DFT results

With PBE+D3, we obtain for sphalerite ZnSe (remark: of the electrons alone, at long wavelengths) a refractive index of 2.69 and a birefringence δ of 0.000. In experiments on it, the refractive index is 2.4 (infrared).
With G0W0 from r2SCAN, we obtain for RbY(TeO3)2 in No. 62 (on the r2SCAN structure) a calculated band gap of 5.37 eV.
With TASK, we obtain for cubic BSb (on the r2SCAN structure) a calculated min. direct gap of 3.09 eV.
With vdW-DF3-opt2, we obtain for chalcopyrite ZnGeAs2 an elastic stiffness coefficient c33 of 96.3 GPa, an elastic stiffness coefficient c44 of 49.7 GPa and an elastic stiffness coefficient c66 of 48.8 GPa.
With vdW-DF2, we obtain for Ba3Gd2P4S16 in No. 60 (remark: in its own antiferromagnetic order) a magnetic moment of 0.00 μB per atom.
Calculations on Ag5IO6 in No. 167 with r2SCAN0 yield a formation energy of -0.26 eV per atom.
With RPBE, we obtain for Rb2Cu2TiS4 in P42/mcm a lattice parameter along the a axis of 5.753 Å and a cell length c of 13.781 Å. As measured, Rb2Cu2TiS4 (P42/mcm) has a = 5.605, c = 13.154 Å (153 K, diffraction).
Calculations on BiCu3O2(SeO3)2Cl francisite with B3LYP yield a spin contribution to the Cu magnetic moment of 0.72 Bohr magnetons.
With BEEF-vdW, we obtain for TaPt3 in No. 11 an atomic volume of 16.1 A^3/atom. Experiment gives it a volume of 15.35 Å³/atom (diffraction).
With HSE06 hybrid DFT, we obtain for RuIn3 in No. 136 a formation energy of -0.29 eV per atom.
Calculations on ferberite (FeWO4) with DFT (PBE) yield a calculated min. direct gap of 0.08 eV.
With LAK, we obtain for GdRh in No. 221 a spin contribution to the Gd magnetic moment of 7.20 Bohr magnetons and a spin contribution to the Rh magnetic moment of 0.73 Bohr magnetons.
Calculations on TmPO4 in No. 141 with revPBE+D3 (remark: the highest of several in any direction) yield a LO phonon frequency at Γ of 1161 cm^-1.
Calculations on B1 KF (on the r2SCAN structure) with HSE06 hybrid DFT yield a calculated band gap of 8.25 eV. Experimentally, it has a band gap of 10.8 eV.
Calculations on CuSe3Br in No. 53 with HSEsol yield a calculated min. direct gap of 2.14 eV.
Calculations on AuI in No. 138 with r2SCAN meta-GGA yield a calculated min. direct gap of 2.03 eV.
Calculations on Bi2Hg3S2Cl8 in No. 12 with B3LYP yield a lattice parameter along the a axis of 13.370 Å, a length of lattice vector b of 7.696 Å, a cell length c of 9.678 Å and a β of 115.74 deg. In the lab, it shows a = 12.938, b = 7.383, c = 9.261 Å (on the paper's own axes).
With DFT (PBE), we obtain for K2SO4 in Pnma a lattice parameter along the a axis of 7.606 Å, a length of lattice vector b of 5.882 Å and a cell length c of 10.274 Å. As measured, it has a = 5.77 Å (oP28, on the paper's own axes).
Calculations on Cs2HfF6 in No. 164 with r2SCAN meta-GGA (remark: the highest of several in any direction) yield a LO phonon frequency at Γ of 532 cm^-1.
With optB88-vdW, we obtain for dimorphite (As4S3) a lattice parameter along the a axis of 9.081 Å, a length of lattice vector b of 8.016 Å and a cell length c of 10.301 Å. Experiment gives it a = 11.21, b = 9.9, c = 6.58 Å (diffraction, on the paper's own axes).
With r2SCANh, we obtain for UAs2 in P4/nmm (remark: in its own antiferromagnetic order) a magnetic moment of 0.00 μB per atom.
With r2SCAN meta-GGA, we obtain for garnet-type Co3Al2Si3O12 a lattice parameter along the a axis of 11.442 Å. Experiment gives it a = 11.459 Å (diffraction).
With PBE0, we obtain for KCu3S2 in No. 12 (on the r2SCAN structure) a calculated band gap of 2.21 eV. Experimentally, KCu3S2 (C2/m) has a band gap of 1.46 eV (powder, UV-vis absorption).
Calculations on MgIn2S4 in Imma with revPBE (remark: in the model cell's axes, which needn't be the real crystal's) yield an elastic stiffness coefficient c11 of 108 GPa, an elastic stiffness coefficient c12 of 28.6 GPa, an elastic stiffness coefficient c13 of 51.9 GPa, an elastic stiffness coefficient c33 of 80.6 GPa, an elastic stiffness coefficient c44 of 36.4 GPa and an elastic stiffness coefficient c66 of 14.2 GPa.